Calculated properties

| crystal | symmetry | system | theory | remark | result | observed |
|---|---|---|---|---|---|---|
| CePtIn3 | I4mm, No. 107 | - | HSEsol | - | magnetization M 0.21 μB/atom | - |
| ZnPd2Cu | Fm-3m, No. 225 | - | hybrid DFT (HSE06) | - | atomic volume 13.8 Å³ per atom | - |
| titanium dioxide(B) | - | +1.5% shear deformation between [001] and [010] | HISS | - | calculated minimum direct band gap 5.368 eV | unstrained TiO2 (anatase, I41/amd): smallest direct gap = 3.98 eV (experiment quoted from earlier work) |
| NiAuSn | I4/mmm, No. 139 | - | WC | - | calculated energy band gap 0.00 eV | - |
| copper indium diselenide | I-42m, No. 121 | - | DFT (PBEsol) | - | atomic volume 25.5 Å³ per atom | CuInSe2 (I-42d): volume = 24.26 Å³/atom (diffraction) |
| TlIrTe2 | P-3m1, No. 164 | with the lattice vectors of KIrTe2 | SevenNet-0 (machine-learned potential) | without LO-TO splitting | ω_max(Γ) 127 cm^-1 | - |
| Zr3RuPd2Al3 | P-62m | - | DFT (PBEsol) | without LO-TO splitting | ω_max(Γ) 378 cm^-1 | - |
| Mn3ZnC | Pm-3m, No. 221 | - | BLYP | - | magnetization M 1.42 μB/atom | saturation moment per atom = 0.942 μB (cubic perovskite, ferromagnetic cubic phase, extrapolated from 231 K) |
| χ-WCo3 | - | ε_[0001] = -1%, uniaxial | hybrid DFT (HSE06) | - | DOS within ~0.2 eV of EF 0.255 states/eV per atom; spin polarization ratio near the Fermi energy -16.78 %; maximum atom-resolved spin moment 1.167 μB | - |
| Li2AcBSe2S2 | Fmm2, No. 42 | - | DFT (PBEsol) | - | aggregate compressional wave velocity VP 4.494 km/s; S-wave velocity of the polycrystalline material 2.484 km/s; ΘD (elastic) 305.3 K | - |
| CaGeSe2 | Pm | - | hybrid DFT (HSE06) | - | calculated minimum direct band gap 1.073 eV | - |
| ilmenite-type zinc metastannate | - | -3% equibiaxial strain in (0001) | DD-r²SCANH | - | calculated energy band gap 4.70 eV | unstrained ZnSnO3 (R-3): band gap = 3.7 eV (powder, optical absorption) |
| Sr3BPO3 | P63/mmc, No. 194 | - | DFT (r2SCAN) | - | atomic volume 19.1 Å³ per atom | volume = 19.02 Å³/atom (diffraction) |
| Mn2Fe2InGa3 | Fmmm, No. 69 | - | SevenNet-l3i5 (machine-learned potential) | not the ground state | ΘD (elastic) 301.2 K | - |
| CaYCd2 | Fm-3m, No. 225 | - | rMS-RPBEl | - | atomic volume 27.3 Å³ per atom | - |
| SrO3 | Aea2 | +3% shear strain between [100] and [010] | BLYP | - | calculated minimum direct band gap 2.392 eV | - |